When cubic bismuth antimonide (space group #225) is calculated with r²SCAN, the E − E(P4/mmm) is -26.03 meV/atom.
We ran LDA on orthorhombic ordered Sn₀.₅Si₀.₅O₂ (space group #65) and found that its cell volume per atom is 10 Å³/atom.
We ran PBE+U on monoclinic Ba1 Cu1 F7 Mn1 (space group #15) and found that its maximum spin magnetic moment on a single atom is 3.830 μB.
We ran rVV10 on orthorhombic stannous sulfide (space group #62) (biaxial ε∥ = +2.4%, (100) plane) and found that its calculated direct band gap is 1.171 eV. In experiments on unstrained SnS (alpha-SnS, orthorhombic Pnma), the smallest direct gap is 1.3 eV (single crystal, 300 K, spectroscopic ellipsometry).
When tetragonal K2 O6 W1 Zr1 (space group #123) (under an applied pressure of 6 GPa) is calculated with GGA-PBEsol, the cell volume per atom is 13 Å³/atom.
We ran GGA-PBEsol on CaCu5-type LaCo₅ (under an applied pressure of 12 GPa) and found that its net magnetic moment μ is 1.1 μB/atom. Experiment gives LaCo5 (P6/mmm) at ambient pressure a saturation moment per atom of 1.21 μB.
We ran GGA-PBEsol on monoclinic strontium aluminum tantalate (space group #12) and found that its cell volume per atom is 12 Å³/atom.
When monoclinic Al2 Au2 Eu1 K1 (space group #8) is calculated with PET-OMat-S (machine-learned potential), the formation enthalpy is -0.4 eV/atom.
When tetragonal Ca2 Cl2 O2 Pd1 (space group #139) (lattice fixed to that of Ca₂CuO₂Cl₂) is calculated with GGA-PBEsol (remark: doubtful), the N(E) within ~0.2 eV of EF is 0.219 states/eV per atom.
When orthorhombic Ca1 Cl1 Sb1 (space group #69) is calculated with LDA, the N(E) within ~0.2 eV of EF is 0.137 states/eV per atom.
We ran GGA-PBE on trigonal Co8 Mo1 Ta1 Ti2 (space group #156) and found that its formation enthalpy is -0.2 eV/atom.
We ran r²SCAN on In2Al3NAs4 (space group Cm) (remark: doubtful: the gap is so narrow that the bands may be inverted) and found that its electron effective mass m* is 0.08 mₑ.